Calculated properties

Compound  Space group  System  Theory  Remark  Result  experiment
alpha-Sc  -  -  r2SCAN+D4  -  net spin moment 0.68 μB/atom  -
YbAgGe  P-62m  -  r2SCAN+rVV10  -  net spin moment 0.15 μB/atom  -
SmCsGeSe₄  P2₁2₁2₁  using the r2SCAN-rVV10 relaxed structure  DD-RSH-CAM  4f levels left out  calculated VBM–CBM gap 3.18 eV  band gap = 2.2 eV (orthorhombic)
Cr₂SiO₄  Fddd  -  PBEsol  it relaxed far from the starting structure  μ_spin(Cr) 1.55 Bohr magnetons  -
Mn₃B₄  Immm  -  BLYP  -  net spin moment 0.31 μB/atom  -
defect chalcopyrite HgIn2Te4  I-4  on the r2SCAN+rVV10 structure  PBEsol with ACBN0's U's  -  calculated VBM–CBM gap 1.00 eV  band gap = 0.86 eV (defect chalcopyrite (uncertain), 298 K)
Ni3Sn-type Mg₀.₇₅Cd₀.₂₅  -  -  rev-vdW-DF2  -  lattice parameter along the a axis 6.267 Å; lattice parameter c 5.073 Å  a = 6.27 Å (Ni3Sn type)
Nb3Se5Cl7  P21/m  -  SCAN  -  volume per atom 26.4 Å^3/atom  volume = 24.81 Å³/atom (diffraction)
fluorite-type LuH₂  -  -  r2SCAN+rVV10  -  P-wave velocity 4.47 km s⁻¹; transverse sound speed cT 2.67 km s⁻¹; θD 402 K  Debye temperature = 361 K
KH₃Se₂O₆  Pbcn  -  rVV10  -  lattice parameter along the a axis 15.985 Å; unit-cell parameter b 6.195 Å; lattice parameter c 6.327 Å  -
Be2C  Fm-3m  -  HSE06  -  calculated VBM–CBM gap 1.90 eV  -
Re₂P  Pnma  -  r2SCANh  -  formation energy -0.35 eV per atom  -
ThOS  P4/nmm  at the r2SCAN geometry  an optimally tuned hybrid with spin-orbit coupling  -  calculated VBM–CBM gap 2.29 eV  optical gap = 2.22 eV (at an unstated temperature, by optical absorption, on a single crystal)
cubic perovskite CaRbF₃  -  -  BLYP  -  calculated VBM–CBM gap 6.36 eV  band gap = 10.9 eV
TlCr5Se8  C2/m  -  HSE06, corrected for spin-orbit coupling  -  calculated VBM–CBM gap 0.85 eV  -
TbPO4  I41/amd  -  HSEsol  4f levels left out  calculated VBM–CBM gap 7.89 eV  -